Simulation summary

ZnHgS$_2$ in P6$_3$mc by LDA => ΔE$_f$ -0.5 eV/atom
HgMg$_3$ in Pm-3m, at the lattice parameters of Mg$_3$In by PBEsol (remark: doubtful) => average Fermi velocity 10.04 10⁵ m/s
GeBiSb$_3$Te$_7$ in P3m1 by rev-vdW-DF2 => computed E$_g$^dir 0.174 eV
Pb$_3$S$_2$Se in P-3m1, -3% biaxial (0001) strain at constant perpendicular cell length by PBEsol => E$_{strain}$ 20.48 meV atom⁻¹, half-trace of the in-plane stress tensor (compression negative) -4.258 GPa
CaCdB4H16 in Cmm2 by HSE06 => computed band-gap energy 6.2 eV
Co$_9$Mg$_5$As$_7$ in P-6, at the lattice parameters of Mg$_5$Co$_9$P$_7$ by r2SCAN => computed band-gap energy 0.0 eV
WO3 in P-421m, +1.5% uniaxial strain along [110] by r2SCAN => V/N 14 A^3/atom; vs lab value: unstrained WO3 (P21/c): volume = 13.22 Å³/atom (diffraction)
Na$_6$CS in P-6m2 by MACE-MPA-0 (machine-learned potential) => bulk modulus K 20 GPa
chalcopyrite ZnGeP2 in I-42d by PBEsol => crystallographic density D$_x$ 4.213 g/cm^3, average distance from each atom to its closest neighbor 2.336 Å, lattice constant a 5.426 Å, unit-cell parameter c 10.71 Å, avg. NN distance at the Zn site (4 neighbors) 2.346 Å; vs lab value: density = 4.17 g/cm³ (chalcopyrite), a = 5.465, c = 10.771 Å (chalcopyrite, 298 K)
Al$_3$InP$_2$As$_2$ in Pmm2, +3% biaxial (010) strain at constant perpendicular cell length by PBE => average electron effective mass 0.12 m0
RuAl2 in I4/mmm, +1% biaxial strain in the (001) plane by optB88-vdW => E$_{strain}$ 2.656 meV atom⁻¹, half-trace of the in-plane stress tensor (compression negative) 2.896 GPa
ZnMgF$_4$ in P-42$_1$m, (001) in-plane biaxial strain of +2% by SevenNet-0+D3(BJ) (machine-learned potential) => V/N 12 A^3/atom